Calculated properties

Within DFT-PBE, PtSeTe in P3m1 is found to have a unit-cell edge length a of 3.949 Å, a c lattice constant of 5.184 Å, a mass density of 9.529 g/cm³, a mean distance to the closest neighbouring atom of 2.627 Å and a minimum interatomic distance of 2.606 Å.

Within DFT-PBEsol, H substituting for O in magnesite (MgCO3) in R-3c (1 in 18) is found to have a unit-cell edge length a of 4.624 Å, a c lattice constant of 15.07 Å, a ⟨dNN⟩ at the dopant site of 1.112 Å and a ΔV/V (per-atom volumes) of 0.530 %.

ClO8Y6 in P-1 (intermediate pair configuration) was studied in DFT-PBE, where its unit-cell edge length a equals 7.158 Å, its lattice parameter b equals 7.318 Å, its c lattice constant equals 9.622 Å and its minimum Cl–Cl separation equals 3.659 Å.

Within DFT-PBEsol, CdGaInO4 in R3m is found to have a unit-cell edge length a of 3.375 Å and a c lattice constant of 27.06 Å.

Within DFT-r2SCAN, monoclinic O4WZn is found to have a unit-cell edge length a of 4.680 Å, a lattice parameter b of 5.730 Å, a c lattice constant of 4.935 Å, a mass density of 7.859 g/cm³, a mean distance to the closest neighbouring atom of 1.878 Å and an interaxial angle β in the conventional cell of 90.59 °. In experiments on O4WZn (P2/c), a = 4.68, b = 5.712, c = 4.933 Å (wolframite, powder x-ray diffraction, on the paper's own axes) and the density is 7.87 g/cm³.

Within DFT-r2SCAN, CN3Ti4 in R-3m is found to have a unit-cell edge length a of 3.013 Å and a c lattice constant of 29.56 Å.

B27 BFe was studied in DFT-PBE, where its unit-cell edge length a equals 5.444 Å, its lattice parameter b equals 2.947 Å, its c lattice constant equals 4.005 Å, its mass density equals 6.891 g/cm³, its mean distance to the closest neighbouring atom equals 1.968 Å and its minimum interatomic distance equals 1.791 Å. In experiments on it, a = 5.505 Å (powder XRD, on the paper's own axes) and the density is 6.7 g/cm³ (orthorhombic).

Within r²SCAN+D3(BJ), P substituting for S (site 1 of 4) in WMoS2Se2 in P3m1 (1 in 12) is found to have a unit-cell edge length a of 3.240 Å, a c lattice constant of 25.23 Å, a ⟨dNN⟩ (dopant site, 3-fold coordination) of 2.395 Å and a ΔV/V (per-atom volumes) of -0.376 %.

GeSiO4 in P21/c was studied in DFT-PBE, where its unit-cell edge length a equals 5.162 Å, its lattice parameter b equals 4.361 Å, its c lattice constant equals 5.161 Å, its mass density equals 5.164 g/cm³, its mean distance to the closest neighbouring atom equals 1.795 Å and its interaxial angle β in the conventional cell equals 114.3 °.

Within DFT-PBE, Ti3HfCN3 in P4/mmm is found to have a unit-cell edge length a of 4.346 Å and a c lattice constant of 4.396 Å.

Mo substituting for W in hexagonal WC in P-6m2 (12.5% Mo) was studied in DFT-PBE, where its unit-cell edge length a equals 2.919 Å, its c lattice constant equals 2.844 Å, its ⟨dNN⟩ (dopant site, 6-fold coordination) equals 2.208 Å and its ΔV/V (per-atom volumes) equals -0.137 %.

Within DFT-PBE, AuGeSc in P6_3mc is found to have a unit-cell edge length a of 4.368 Å and a c lattice constant of 6.905 Å. Experimentally, AuGeSc (P63mc) has a = 4.308 Å (Guinier powder X-ray diffraction).

Within DFT-PBE, C3HfNbTa in P-3m1 is found to have a unit-cell edge length a of 3.207 Å and a c lattice constant of 15.69 Å.

Within DFT-PBE, TaW in Imma is found to have a unit-cell edge length a of 3.234 Å, a lattice parameter b of 4.562 Å, a c lattice constant of 9.266 Å, a mass density of 17.73 g/cm³, a mean distance to the closest neighbouring atom of 2.773 Å and a minimum interatomic distance of 2.748 Å.

CCdSiTe in R3m was studied in DFT-r2SCAN, where its unit-cell edge length a equals 3.930 Å, its c lattice constant equals 20.20 Å, its mass density equals 5.166 g/cm³, its mean distance to the closest neighbouring atom equals 2.113 Å and its minimum interatomic distance equals 1.734 Å.

Within DFT-PBEsol, TaWMo2 in Fm-3m is found to have a unit-cell edge length a of 6.336 Å.

Within DFT-PBEsol, CaF2 in Pnma is found to have a unit-cell edge length a of 5.902 Å, a lattice parameter b of 3.561 Å, a c lattice constant of 6.949 Å, a mass density of 3.551 g/cm³, a mean distance to the closest neighbouring atom of 2.299 Å and a minimum interatomic distance of 2.284 Å. Experimentally, it has a = 6.018, b = 3.614, c = 7.023 Å (single crystal, single-crystal X-ray diffraction, on the paper's own axes). Experimentally, CaF2 (CaF2 type, Fm-3m) has a density of 3.18 g/cm³.

In2Te3 in R-3m was studied in PBE+D3(BJ), where its unit-cell edge length a equals 4.271 Å and its c lattice constant equals 28.19 Å. Experimentally, it has a = 4.27, c = 29.65 Å (tetradymite type, high-pressure phase).

Within DFT-r2SCAN, Al5P2As2Sb in Imm2 is found to have a unit-cell edge length a of 4.028 Å, a lattice parameter b of 4.029 Å, a c lattice constant of 28.43 Å, a mass density of 3.372 g/cm³, a mean distance to the closest neighbouring atom of 2.447 Å and a minimum interatomic distance of 2.403 Å.

Within r²SCAN+rVV10, a N_C center in rhombohedral graphite (C) (with 6.25% nitrogen) is found to have a unit-cell edge length a of 2.448 Å, a c lattice constant of 9.866 Å, a ⟨dNN⟩ (dopant site, 3-fold coordination) of 1.412 Å and a ΔV/V (per-atom volumes) of -2.340 %.

A Sb_S center in PtSSe in C2/m (1 out of 12) was studied in PBE+D3(BJ), where its unit-cell edge length a equals 11.56 Å, its lattice parameter b equals 3.696 Å, its c lattice constant equals 6.386 Å, its ⟨dNN⟩ (dopant site, 3-fold coordination) equals 2.650 Å and its ΔV/V (per-atom volumes) equals 0.855 %.

B2CTe in R3m was studied in rev-vdW-DF2, where its unit-cell edge length a equals 3.076 Å, its c lattice constant equals 18.36 Å, its mass density equals 5.339 g/cm³, its mean distance to the closest neighbouring atom equals 1.794 Å and its average spacing between adjacent layers equals 6.120 Å.

Within DFT-PBEsol, Ge substituting for Sb in Ga4PAs2Sb in R3m (1 in 4) is found to have a unit-cell edge length a of 4.006 Å, a c lattice constant of 39.72 Å, a ⟨dNN⟩ (dopant site, 4-fold coordination) of 2.414 Å and a ΔV/V (per-atom volumes) of -1.871 %.

Within DFT-PBE, an Al_Sn center in C5Si4Sn in P3m1 (1 out of 7) is found to have a unit-cell edge length a of 3.176 Å, a c lattice constant of 13.12 Å, a ⟨dNN⟩ (dopant site, 4-fold coordination) of 1.978 Å and a ΔV/V (per-atom volumes) of -1.162 %.